Crystal & Symmetry & Case & Functional & Result & experiment \\
\hline
K4MgZnSn2 & C2/m & - & DFT (r2SCAN) & E$_{f}$ -0.3 eV atom⁻¹ & - \\
ZrAs$_{2}$S$_{5}$ & C2, No. 5 & treated as non-magnetic & vdW-DF-cx & mass per unit volume 3.74 g cm⁻³ & - \\
Na$_{3}$MgAsS & P2$_{1}$/m, No. 11 & - & r2SCAN+rVV10 & mass per unit volume 2.60 g cm⁻³; signed distance to the hull of all other phases (positive above) 21 meV/atom; cohesive energy per atom 2.90 eV atom⁻¹ & - \\
Eu(N3)F & Cmcm & - & DFT (r2SCAN) & mean atomic volume 16 Å^3/atom & - \\
Ba2Fe2O5 & P-6m2 & - & DFT (r2SCAN) & calculated smallest direct band-gap energy E$_{g}$,dir 1.73 eV & - \\
BaYCuMnO$_{5}$ & P4/nmm, No. 129 & - & DFT (r2SCAN) & mass per unit volume 6.27 g cm⁻³; signed distance to the hull of all other phases (positive above) 82 meV/atom; cohesive energy per atom 5.59 eV atom⁻¹; density of states at the Fermi level 0.23 per eV per atom & - \\
AgFeCl6 & P2/m & - & r2SCAN+rVV10 & magnetic moment 0.0 μB/atom & - \\
Au$_{3}$In & Pm$\bar{3}$m, No. 221 & - & DFT (r2SCAN) & bulk elastic modulus 129 GPa & - \\
CuCd(OH)$_{4}$ & Pm, No. 6 & - & r2SCAN+D4 & magnetic moment 0.0 μB/atom & - \\
Na$_{3}$AsS$_{4}$ & I$\bar{4}$3m, No. 217 & - & DFT (r2SCAN) & mean atomic volume 22 Å^3/atom & - \\
NbMoI$_{8}$ & Ccc2, No. 37 & - & r2SCAN+rVV10 & current spin polarization P (maximized over direction) 0.0 %; maximum altermagnetic spin splitting 0.00 eV; mean altermagnetic band splitting 0.000 eV; energy gain of the most stable altermagnetic configuration over the lowest non-altermagnetic one -22.3 meV per magnetic atom & - \\
Hg$_{4}$CdSeS$_{4}$ & C2, No. 5 & - & DFT (r2SCAN) & mean atomic volume 25 Å^3/atom & - \\
LuOF & F-43m & - & hybrid DFT (HSE06) & mean atomic volume 12 Å^3/atom & - \\
Li2AuBi & F-43m & - & r2SCAN+rVV10 & mean atomic volume 19 Å^3/atom & volume = 18.38 Å³/atom (diffraction) \\
Li$_{2}$MnSiO$_{4}$ & Pc, No. 7 & - & r2SCAN+U & energy of the FM state above the lowest magnetic order (collinear or noncollinear) 4 meV per magnetic atom & - \\
Mg$_{3}$Cd$_{3}$Bi$_{4}$ & P3m1, No. 156 & - & DFT (r2SCAN) & calculated band-gap energy 0.0 eV & - \\
Rb$_{2}$Tl$_{3}$Mo$_{2}$I$_{11}$ & Cm, No. 8 & - & DFT (r2SCAN) & maximum local moment m$_{max}$ 2.23 μB; magnetization 0.00 T; energy of the lowest non-ferromagnetic order relative to the ferromagnetic state -44 meV per magnetic atom & - \\
Np$_{3}$Pt$_{2}$Ga$_{9}$ & Immm, No. 71 & - & DFT (r2SCAN) & E$_{f}$ -0.6 eV atom⁻¹ & - \\
LaPtSn & P6$_{3}$mc, No. 186 & - & DFT (r2SCAN) & mean atomic volume 25 Å^3/atom & LaPtSn (Pnma): volume = 23.63 Å³/atom (diffraction) \\
zircon-type ScPO$_{4}$ & I4$_{1}$/amd, No. 141 & - & hybrid DFT (HSE06) & calculated smallest direct band-gap energy E$_{g}$,dir 6.99 eV; mass per unit volume 3.69 g cm⁻³; signed distance to the hull of all other phases (positive above) -127 meV/atom & density = 3.7 g/cm³ (tetragonal) \\
KN$_{3}$ & P4/mmm, No. 123 & - & r2SCAN, harmonic & minimum optical phonon frequency at q = 0 (r2SCAN, imaginary given as negative) 86 1/cm; highest Γ-point phonon frequency without LO-TO splitting (r2SCAN) 2155 1/cm; minimum r2SCAN phonon frequency at cell-doubling zone-boundary points (negative if imaginary) -33 1/cm; r²SCAN minimum phonon frequency (negative if imaginary, otherwise set to 0) -33 1/cm; upper limit of the r2SCAN phonon spectrum 2236 1/cm & KN3 (I4/mcm): highest zone-centre phonon = 2030 cm⁻¹ (powder, IR spectroscopy) \\
Cd$_{2}$InTaO$_{6}$ & P2$_{1}$/c, No. 14 & - & an optimally tuned hybrid (PBE-based) & tuned short-range Fock exchange fraction α 22.7 %; position variance ⟨r²⟩ − ⟨r⟩² of the tuning Wannier function 1.10 Å² & - \\
KBF4 & P-43m & - & hybrid DFT (HSE06) & E$_{f}$ -3.1 eV atom⁻¹ & KBF4 (Pnma): formation enthalpy = -1882 kJ/mol (298.15 K, National Bureau of Standards critical evaluation of thermochemical measurements) \\
Ba$_{2}$CrO$_{6}$Ru & Fm$\bar{3}$m & - & r2SCAN+U & mean atomic volume 13 Å^3/atom & - \\
Rb2NpF6 & Cmcm & - & DFT (r2SCAN) & E$_{f}$ -3.6 eV atom⁻¹ & - \\
TlNiCl$_{3}$ & P6$_{3}$/mmc, No. 194 & - & r2SCAN+U & E$_{f}$ -1.1 eV atom⁻¹ & - \\
Yb7As3 & P63mc & - & DFT (r2SCAN) & E$_{f}$ -1.0 eV atom⁻¹ & - \\
CaMgAsH & P3m1, No. 156 & - & DFT-PBE & E$_{f}$ -0.7 eV atom⁻¹ & - \\
Pd$_{3}$TlH & Pm$\bar{3}$m, No. 221 & - & DFT (r2SCAN) & E$_{f}$ -0.3 eV atom⁻¹ & - \\
K$_{8}$Cu$_{3}$O$_{8}$ & C2/m, No. 12 & - & DFT (r2SCAN) & mean atomic volume 16 Å^3/atom & - \\
Ba2Mn2SnAs4 & Ibam & - & DFT (r2SCAN) & mean atomic volume 27 Å^3/atom & - \\
Ca5SnSb2 & Pnma & no spin & r2SCAN+rVV10 & calculated smallest direct band-gap energy E$_{g}$,dir 0.42 eV & - \\